Simulation summary

| crystal | space group | system | observed | theory | remark | result |
|---|---|---|---|---|---|---|
| CsPbSnI5 | Fmmm | +0.5% uniaxial strain along [010] | - | PET-OMAD-S (machine-learned potential) | - | mean atomic volume 39.1 Å3/atom |
| Nb3AsP2 | C2 | +1.6% biaxial strain in the (100) plane | - | PET-OMAD-S (machine-learned potential) | - | strain energy per atom 7.414 meV/atom; avg. in-plane stress (+ = tension) 4.473 GPa |
| MgZnTe2 | P-4m2 | - | - | PBEsol | - | length of lattice vector a 4.401 Å; lattice constant c 6.323 Å; ρ 4.677 g/cm^3; mean nearest-neighbor separation 2.680 Å; minimum distance from Zn to its nearest neighbors 2.650 Å; longest center-to-vertex distance in the Zn coordination polyhedron 2.650 Å |
| PZT 50/50 (Pb2ZrTiO6) | P4mm | -0.75% uniaxial strain along [100] | - | PBEsol | doubtful | hole effective mass (harmonic mean over directions) 0.494 m_e |
| GaB3N2P2 | Pmm2 | - | - | r2SCAN | doubtful: it includes the strain energy of another functional's geometry | enthalpy of formation -0.12 eV atom⁻¹ |
| Na4Au2SbAs | Amm2 | - | - | GW (G0W0@PBE) | - | calculated direct band gap 0.549 eV |
| In6PAs5 | P3m1 | +2.4% biaxial strain in the (0001) plane | - | PBEsol | doubtful: differences from other cells or methods may come from unequal k-meshes, smearings or other settings; without LO-TO splitting | highest Γ-point phonon frequency 303 cm^-1 |
| CsKCa2P2 | Pmmm | - | - | LDA | - | mean atomic volume 33.6 Å3/atom |
| LaSc | P4/mmm | +2% biaxial strain in the (001) plane, other dimensions held | - | PBEsol | - | lowest zone-centre optic mode frequency (negative when imaginary) 157.1 cm^-1 |
| wurtzite silicon carbide | - | - | SiC (3-layer polytype, F-43m): highest zone-centre phonon = 795 cm⁻¹ (Raman) | PBE | without LO-TO splitting | highest Γ-point phonon frequency 816 cm^-1 |
| In2Ga2SSe3 | R3m | +0.8% biaxial strain in the (0001) plane | - | PET-OMAD-S+D3(BJ) (machine-learned potential) | - | strain energy per atom 1.022 meV/atom; avg. in-plane stress (+ = tension) 0.794 GPa |
| CoAu2InBi | P3m1 | - | - | PBE | - | mean atomic volume 22.4 Å3/atom |
| Ge9Si | R3m | - | - | PBEsol | - | length of lattice vector a 3.993 Å; lattice constant c 48.89 Å; ρ 5.030 g/cm^3; mean nearest-neighbor separation 2.437 Å |
| ThCr2Si2-type CeNi2As2 | - | - | - | PW91 | doubtful | DOS within ~0.2 eV of E_F 1.275 states/eV per atom; spin polarization near the Fermi level 35.43 %; largest on-site spin moment 0.259 μ_B |
| Sc5AlN6 | P4/mmm | - | - | PBEsol | - | lowest zone-centre optic mode frequency (negative when imaginary) 22.51 cm^-1 |
| copper aluminum ditelluride (CuAlTe2) | P3m1 | -1% biaxial strain in the (0001) plane | - | LDA | - | mean atomic volume 25.8 Å3/atom |
| fluorite-type cobalt disilicide | Fm-3m | +4.5% shear strain between [001] and [110] | - | PET-MAD-S 1.6 (machine-learned potential) | without LO-TO splitting | highest Γ-point phonon frequency 322 cm^-1 |
| CuPt-ordered GaAlAs2 | R3m | at 1 GPa | - | LDA | without LO-TO splitting | highest Γ-point phonon frequency 372 cm^-1 |
| orthorhombic barium iodide | - | +1.5% biaxial strain in the (001) plane | - | MACE-MPA-0 (machine-learned potential) | - | lowest zone-centre optic mode frequency (negative when imaginary) 16.76 cm^-1 |
| CrPtS4 | P2/m | -1.5% uniaxial strain along [001] | - | rev-vdW-DF2 | - | longest center-to-vertex distance in the S coordination polyhedron 2.407 Å; average transverse strain 0.504 % |
| Ba2Sc4ZrNbO12 | Pm | - | - | PBEsol | doubtful | DOS within ~0.4 eV of E_F 0.141 states/eV per atom |
| Cs4AgF5 | C2/m | - | - | HSE06@PBE | - | calculated E_gap 5.01 eV |
| Sc2TiFeO6 | Amm2 | - | - | MACE-MPA-0 (machine-learned potential) | - | lowest zone-centre optic mode frequency (negative when imaginary) 85.45 cm^-1 |
| hexagonal zinc telluride | P63mc | - | ZnTe (zincblende, F-43m): static permittivity = 10.38 | PBE | doubtful | static dielectric constant ε_0 11.5 |